MACE-MPA-0+D3(BJ) (machine-learned potential) gives CuHg2BS4 [I-4] a bulk elastic modulus of 81 GPa.
HSE06 hybrid DFT gives AgAuIn4 [P-3m1] (2 + 2 superlattice) a bulk elastic modulus of 52 GPa.
r2SCAN meta-GGA gives TaSi2 [Fddd] a bulk elastic modulus of 176 GPa. Measurements on TaSi2 (P6422) find a bulk modulus of 192.5 GPa (295 K, resonant ultrasound spectroscopy).
PET-OMat-S (machine-learned potential) predicts that Ag2B [P6_3/mmc] has a bulk elastic modulus of 98 GPa.
DFT (PBEsol) gives Sr3Pb3Sn2O2 [R-3m] (1:1 superlattice) a bulk elastic modulus of 52 GPa.
PET-OMat-S (machine-learned potential) predicts that Ni4SnBiSb2 [Pmm2] (1:1 superlattice) has a bulk elastic modulus of 96 GPa.
MACE-MPA-0 (machine-learned potential) predicts that MgAsP [I2_12_12_1] (1:1 superlattice) has a bulk elastic modulus of 46 GPa.
r2SCAN meta-GGA predicts that A-type Y2O3 [P-3m1] has a bulk elastic modulus of 153 GPa. In experiments on Y2O3 (Ia-3), the bulk modulus is 146 GPa (powder, equation of state).
SevenNet-0 (machine-learned potential) gives Li2Lu2Pd2SiGe [P3m1] (3:3 superlattice) a bulk elastic modulus of 88 GPa.
PET-OMAD-S (machine-learned potential) gives Sc2HfZrN4 [P4/mmm] (1:1 superlattice) a bulk elastic modulus of 226 GPa.
PET-OMat-S (machine-learned potential) predicts that Sc4Fe4Si3Ge [Pm] has a bulk elastic modulus of 133 GPa.
PET-OMAD-S (machine-learned potential) predicts that Ta4VW [Pmmm] (1:1 superlattice) has a bulk elastic modulus of 188 GPa.
DFT (PBEsol) gives zinc blende SiGe a bulk elastic modulus of 81 GPa.
PET-OMat-S (machine-learned potential) predicts that Cu4SnGeS2Te4 [Pmn2_1] (2:2 superlattice) has a bulk elastic modulus of 53 GPa.
PET-OMat-S (machine-learned potential) predicts that Sc4As2BiSb [R-3m] (1 + 1 superlattice) has a bulk elastic modulus of 71 GPa.
MACE-MPA-0 (machine-learned potential) gives Pd2Pb2SeS [Pc] (2:2 superlattice) (remark: doubtful: it relaxed to a cell whose proportions differ from the given one's by over 8%) a bulk elastic modulus of 60 GPa.
MACE-MPA-0 (machine-learned potential) predicts that SnPbSb2O4ICl [Amm2] (1:1 superlattice) has a bulk elastic modulus of 32 GPa.
r2SCAN meta-GGA gives Mg2Cd2CoCu3 [P4/mmm] (2 + 2 superlattice) (remark: doubtful) a bulk elastic modulus of 84 GPa.
rVV10 gives NbSeSH [P3m1] (3 + 3 superlattice) a bulk elastic modulus of 56 GPa.
SevenNet-0 (machine-learned potential) gives Zr2GaC [R3m] a bulk elastic modulus of 117 GPa.
SevenNet-l3i5 (machine-learned potential) gives TaZn2Tl [P4/mmm] a bulk elastic modulus of 95 GPa.
EAM (force field) gives ZrTiAl6 [I4mm] (1:1 superlattice) a bulk elastic modulus of 70 GPa.
PET-OMAD-S (machine-learned potential) gives MgAl2Se4 [P-42m] a bulk elastic modulus of 40 GPa.
PET-OMat-S (machine-learned potential) gives Sr2Ni4GaGe [Pmm2] (1:1 superlattice) a bulk elastic modulus of 57 GPa.